Within PBEsol, Na2Sb2SeS3 (C2/m) is found to have an energy relative to the Pm order of -0.117 meV/atom.

Within MS2, InNi2 (Cmcm) is found to have a density of states within about 0.2 eV of the Fermi level of 0.746 states/eV per atom.

Sn2Al2AgLiSe8 (Imm2) (+1% uniaxial strain along [001]) was studied in evGW0@PBEsol, where its onset of strong absorption (10 per μm) equals 2.724 eV, its reflectance at 589 nm equals 24.41 %, its refractive index at 589 nm equals 2.903, its extinction coefficient at 589 nm equals 0.356, its refractive index at 193 nm equals 2.124 and its extinction coefficient at 193 nm equals 2.312.

Within HSE06+D3, HP1-silicon disulfide (+3.6% shear strain between [010] and [100]) is found to have an electron effective mass of 0.64 electron masses.

cubic antiperovskite SnCa3O was studied in SevenNet-0 (machine-learned potential), where its formation energy equals -1.67 eV per atom.

Tl2Te (thallium(I) telluride) (P-3m1) was studied in PBEsol, where its volume equals 33.7 Å³ per atom. Measurements on Tl2Te (C2/c) find a volume of 32.68 Å³/atom (293 K, diffraction).

C24H12Cl4N4O2S8 (P-1) was studied in r²SCAN+D4, where its theoretical band gap equals 0.00 eV.

Within r²SCAN+rVV10, Sn3HfSSe7 (Cm) (-0.5% uniaxial strain along [010]) is found to have a longest distance from Sn to its first shell of neighbours of 2.781 Å and a mean transverse strain of 0.129 %.

Bi4HgMgCa2 (I-4m2) was studied in MACE-MPA-0 (machine-learned potential), where its elastic constant C44 equals 7.41 GPa, its Poisson's ratio (Hill average) equals 0.351, its longitudinal speed of sound in a polycrystal equals 2.524 km/s, its transverse speed of sound in a polycrystal equals 1.209 km/s and its elastic Debye temperature equals 130.1 K.

Ti2TaS2Se4 (Cm) (-1% biaxial strain in the (001) plane) was studied in r²SCAN+D3(BJ), where its volume equals 20.8 Å³ per atom.

Within OFR2, Li5PO (P4/mmm) is found to have a hole mass (harmonic mean over directions) of 0.400 m_e.

Within MACE-MPA-0 (machine-learned potential), RuCu8 (I4/mmm) is found to have a bulk modulus of 145 GPa.

Within r2SCAN, AuPd3Fe (Cmcm) is found to have a volume of 15.0 Å³ per atom.

Within optPBE-vdW, Cu2Se (copper(I) selenide) (P-3m1) is found to have a volume of 16.5 Å³ per atom. When Cu2Se (F-43m) is measured, the volume is 16.60 Å³/atom (diffraction).

Within MACE-MPA-0 (machine-learned potential), Fe5Pt2PdNi2 (P4/mmm) (+1.2% biaxial strain in the (100) plane) is found to have an energy relative to the unstrained cell of 4.403 meV/atom and a mean in-plane stress, positive in tension of 4.434 GPa.

Au7Pd2In2 (Immm) was studied in MACE-MPA-0 (machine-learned potential), where its volume equals 19.0 Å³ per atom.